{"compound": "RbLiBaCaH6", "space_group": "F-43m", "method": "DFT (r2SCAN)", "total magnetic moment per atom [Bohr magnetons per atom]": 0.0}
{"compound": "Cu(N2)(AsF6)", "space_group": "P21/c", "method": "r2SCAN+rVV10", "V/N [Å³ per atom]": 13}
{"compound": "BaMg2Bi2", "space_group": "P-3m1", "method": "hybrid DFT (HSE06)", "calculated electronic band gap [eV]": 1.1}
{"compound": "InCrNbO7", "space_group": "R-3", "method": "r2SCAN+rVV10", "V/N [Å³ per atom]": 13}
{"compound": "NiAsSe", "space_group": "Pmn21", "method": "r2SCAN+rVV10", "mass per unit volume [g/cc]": 6.96, "energy above the convex hull of competing phases [meV/atom]": -19, "cohesive energy (E_coh) [eV per atom]": 3.90, "Fermi-level density of states [per eV per atom]": 0.60, "experimental value": "NiAsSe (jolliffeite, Pa-3): density 7.1 g/cm³"}
{"compound": "ordered Hf0.75Ti0.25O2", "space_group": "P-1", "method": "DFT (r2SCAN)", "bulk elastic modulus [GPa]": 194}
{"compound": "K3CaY3Sc6Ni6Bi8Se3", "space_group": "P3m1", "method": "r2SCAN+rVV10, for its lowest face", "E_surf [J m⁻²]": 0.22, "Φ [eV]": 2.77}
{"compound": "Ni2Zn3Si", "space_group": "Fd-3m", "system": "(111) surface, sites: 1", "method": "RPA, on RPBE's structures", "adsorption energy ΔE_ads of S at the random-phase approximation (RPA) level [eV]": -2.24}
{"compound": "K2TaNbO6", "space_group": "P-1", "method": "the study of doping limits (r2SCAN, against HSE06's band edges)", "n-type doping limit (E_CBM − EF) [eV]": 0.11}
{"compound": "BeZn2Si3As6", "space_group": "I-42d", "method": "DFT (r2SCAN)", "V/N [Å³ per atom]": 21}
{"compound": "NaPt3AgB", "space_group": "P6/mmm", "method": "DFT (r2SCAN)", "ΔEf [eV per atom]": -0.4}
{"compound": "InPa2O6", "space_group": "P21/m", "system": "no spin", "method": "r2SCAN+rVV10", "mass per unit volume [g/cc]": 8.78, "cohesive energy (E_coh) [eV per atom]": 7.00}
{"compound": "Zr4Si5Se", "space_group": "Cmcm", "method": "DFT (r2SCAN)", "surface energy weighted by Wulff facet area fractions [J m⁻²]": 0.62, "fractional area of the dominant set of symmetry-equivalent faces on the Wulff polyhedron [%]": 73, "flatness of the Wulff polyhedron": 5.33, "degree of elongation of the equilibrium particle shape": 1.03, "Wulff crystal sphericity": 0.60, "nanoparticle formation energy (size 5 nm) [eV per atom]": -0.801}
{"compound": "ordered Sc2Te0.5S2.5", "space_group": "C2", "method": "DFT (r2SCAN)", "bulk elastic modulus [GPa]": 79}
{"compound": "calcium peroxide", "space_group": "I4/mmm", "method": "r2SCAN+rVV10", "V/N [Å³ per atom]": 12}
{"compound": "CsZr2Au3Ga3", "space_group": "P-6m2", "system": "nonmagnetic calculation", "method": "r2SCAN+rVV10", "V/N [Å³ per atom]": 23}
{"compound": "InZr4N5", "space_group": "R-3m", "method": "DFT (r2SCAN)", "ΔEf [eV per atom]": -1.5}
{"compound": "Sr2Ca3As3", "space_group": "P63/mcm", "system": "(10-13) surface", "method": "r2SCAN+rVV10", "γ_surf [J m⁻²]": 0.7}
{"compound": "Cu2HgGeTe2Se2", "space_group": "C2", "method": "hybrid DFT (HSE06)", "calculated smallest direct band-gap energy Eg,dir [eV]": 0.42}
{"compound": "Ni6Sc2O9", "space_group": "P-31m", "method": "hybrid DFT (HSE06)", "calculated electronic band gap [eV]": 5.0}
{"compound": "Cr4ReB3", "space_group": "I4/mcm", "system": "(101) surface", "method": "DFT (r2SCAN)", "γ_surf [J m⁻²]": 3.0}
{"compound": "GdPd15Se31Cl", "space_group": "P1", "system": "pH: 7", "method": "a Pourbaix diagram (r2SCAN+rVV10, with tabulated energies of ions and oxides)", "thermodynamic driving force for aqueous decomposition at pH 7 and a potential of 1.23 V [eV per atom]": 2.32, "fraction of non-O, non-H atoms dissolved or released as gas at pH 7 and 1.23 V [%]": 67, "V(O-containing solid products)/V(parent) at pH 7, E = 1.23 V": 0.4}
{"compound": "Co5Cu3Al8", "space_group": "Pm-3m", "method": "DFT (r2SCAN)", "mass per unit volume [g/cc]": 6.04, "energy above the convex hull of competing phases [meV/atom]": 40, "cohesive energy (E_coh) [eV per atom]": 4.40, "Fermi-level density of states [per eV per atom]": 0.35}
{"compound": "ordered BeSe0.375S0.625", "space_group": "P-4", "system": "(110) surface", "method": "DFT (r2SCAN)", "γ_surf [J m⁻²]": 0.6}
{"compound": "Na3Mo3Sb2As", "space_group": "P21/m", "method": "HSEsol", "ΔEf [eV per atom]": -0.3}
{"compound": "RbCuZrS3", "space_group": "P21/m", "system": "(101) surface", "method": "DFT (r2SCAN)", "γ_surf [J m⁻²]": 0.4}
{"compound": "LiBaGaN2", "space_group": "P21/c", "method": "r2SCAN+rVV10", "ΔEf [eV per atom]": -0.7}
{"compound": "PdAlTe4", "space_group": "P2/m", "method": "r2SCAN+rVV10", "ΔEf [eV per atom]": -0.3}
{"compound": "rock-salt SnTe", "space_group": "Fm-3m", "method": "r2SCAN+rVV10", "ΔEf [eV per atom]": -0.3, "experimental value": "formation enthalpy -0.317 eV/atom (NaCl structure (B1), 298 K)"}
{"compound": "Zn23Be8PtTe32", "space_group": "P-42m", "method": "HSEsol", "total magnetic moment per atom [Bohr magnetons per atom]": 0.0}
{"compound": "ZnIn2GeN4", "space_group": "Pmn21", "system": "(110) surface", "method": "DFT (r2SCAN)", "remark": "on (110), with the saddle 1.38 eV below the gas", "H2O dissociation barrier starting from the gas-phase molecule at the DFT level used [eV]": 0.00}
{"compound": "CsGaS2-mC64", "system": "(001) surface", "method": "DFT (r2SCAN)", "γ_surf [J m⁻²]": 0.2}